Computed values

When ZrTiO4 (orthorhombic alpha-PbO2 type, disordered, Pbcn) is measured, the formation enthalpy is -2015 kJ/mol (powder, 298 K, oxide-melt solution calorimetry with tabulated oxide enthalpies). Within optB86b-vdW, ordered Ti0.5Zr0.5O2 (P-4m2) is found to have a formation energy of -3.4 eV/atom.

Cs2NaInI6 (P4/mmm) was studied in PET-OMAD-S (machine-learned potential), where its volume equals 44 Å³/atom.